Computed values

Task: estimate the r²SCAN+rVV10 result for a freestanding sheet of monoclinic Bi<sub>3</sub>SbTe<sub>6</sub> (space group Pm, no. 6) (2L) (remark: doubtful).
Answer: E<sub>vac</sub> − E<sub>CBM</sub> 4.38 eV

Q: What does LAK give for the (110) facet of tetragonal YSc<sub>4</sub>N<sub>5</sub> (space group I4/m, no. 87) (20.4 Å thick film)?
A: The E<sub>vac</sub> − E<sub>CBM</sub> is 3.49 eV.

Q: What does LAK give for a freestanding sheet of tetragonal PtZnO<sub>2</sub> (space group P4/nmm, no. 129) (2L)?
A: The E<sub>vac</sub> − E<sub>CBM</sub> is 4.70 eV.

Task: estimate the rev-vdW-DF2 result for a freestanding sheet of 2H-WTe<sub>2</sub> (space group P6<sub>3</sub>/mmc, no. 194) (1-layer).
Answer: E<sub>vac</sub> − E<sub>CBM</sub> 3.81 eV

Q: What does PBE give for the (11-20) surface of MgZnO2 (space group P3m1) (6.5 Å film)?
A: The E<sub>vac</sub> − E<sub>CBM</sub> is 3.13 eV.

Task: estimate the r2SCAN result for a sheet of α-GeSe (space group Pnma) (1 layer).
Answer: E<sub>vac</sub> − E<sub>CBM</sub> 3.32 eV
Measurements on GeSe (Pnma) find an electron affinity of 4.27 eV (ionisation energy less the band gap).

Task: estimate the r²SCAN+D3(BJ) result for a freestanding sheet of Janus SnSSe (2L) (remark: doubtful).
Answer: E<sub>vac</sub> − E<sub>CBM</sub> 5.10 eV

Q: What does PBEsol give for a (001)-cut slab of InI (thickness of about 12 Å, with substitution of the outermost In by K)?
A: The E<sub>vac</sub> − E<sub>CBM</sub> is 2.39 eV.

Q: What does BLYP give for the (010) surface of SnGeSTe (space group Cm) (4.2 Å film)?
A: The E<sub>vac</sub> − E<sub>CBM</sub> is 3.54 eV.

Q: What does PBEsol give for a (11-20)-cut slab of ordered Sc<sub>0.5</sub>In<sub>0.5</sub>N (thickness of about 7 Å, with substitution of the outermost Sc by Y)?
A: The E<sub>vac</sub> − E<sub>CBM</sub> is 3.02 eV.

Task: estimate the PBE result for neutral Va<sub>S</sub> (next to 3 In and 1 Zn) in a sheet of ZnIn<sub>2</sub>S<sub>4</sub> (28-atom supercell) (remark: doubtful).
Answer: E<sub>vac</sub> − E<sub>CBM</sub> 5.22 eV

Q: What does PBEsol give for the (110) facet of rock-salt LiCl (7.2 Å thick film)?
A: The E<sub>vac</sub> − E<sub>CBM</sub> is 1.61 eV.

Q: What does r2SCAN give for the (010) facet of monoclinic TaVO<sub>5</sub> (space group P2<sub>1</sub>/m, no. 11) (3.7 Å thick film)?
A: The E<sub>vac</sub> − E<sub>CBM</sub> is 5.03 eV.

Task: estimate the PBE result for the (100) facet of tetragonal ordered Ti<sub>0.5</sub>Zr<sub>0.5</sub>O<sub>2</sub> (space group P-42<sub>1</sub>m, no. 113) (4.8 Å thick film).
Answer: E<sub>vac</sub> − E<sub>CBM</sub> 4.17 eV

Q: What does PBEsol give for the (010) facet of monoclinic TiSiN<sub>2</sub>O (space group Cc, no. 9) (5.8 Å thick film)?
A: The E<sub>vac</sub> − E<sub>CBM</sub> is 3.27 eV.

Task: estimate the HSE06@PBE result for the (11-20) facet of hexagonal CsMgCl<sub>3</sub> (7.5 Å thick film).
Answer: E<sub>vac</sub> − E<sub>CBM</sub> 1.78 eV

Q: What does PBEsol give for the (11-20) facet of rhombohedral ordered ZnSe<sub>0.4</sub>Te<sub>0.6</sub> (space group R3m, no. 160) (4.2 Å thick film)?
A: The E<sub>vac</sub> − E<sub>CBM</sub> is 3.12 eV.

Q: What does PBEsol give for the (11-20) facet of rhombohedral ordered In<sub>0.4</sub>Ga<sub>0.6</sub>As (space group R3m, no. 160) (6.2 Å thick film)?
A: The E<sub>vac</sub> − E<sub>CBM</sub> is 4.71 eV.

Q: What does PBEsol give for the (0001) facet of alpha-quartz SiO<sub>2</sub> (9.1 Å thick film)?
A: The E<sub>vac</sub> − E<sub>CBM</sub> is 4.66 eV.
Experiment gives SiO2 (amorphous) an electron affinity of 0.9 eV (298 K).

Q: What does r2SCAN give for a (110)-cut slab of GaSb (thickness of about 9 Å, with substitution of the outermost Sb by As)?
A: The E<sub>vac</sub> − E<sub>CBM</sub> is 3.96 eV.

Task: estimate the LDA result for a freestanding sheet of rhombohedral B<sub>2</sub>O<sub>3</sub> (space group R-3c, no. 167) (4L).
Answer: E<sub>vac</sub> − E<sub>CBM</sub> 2.99 eV

Task: estimate the r2SCAN result for the (110) surface of θ-Al2O3 (space group C2/m) (8.6 Å film).
Answer: E<sub>vac</sub> − E<sub>CBM</sub> 2.91 eV
In the lab, Al2O3 (phase not stated) shows an electron affinity of 1.92 eV.

Task: estimate the PBEsol+D3 result for a sheet of ε-GaTe (space group P-6m2) (3 layers).
Answer: E<sub>vac</sub> − E<sub>CBM</sub> 3.95 eV

Task: estimate the revTPSS result for a sheet of GeBi2S2Te2 (remark: doubtful).
Answer: E<sub>vac</sub> − E<sub>CBM</sub> 5.13 eV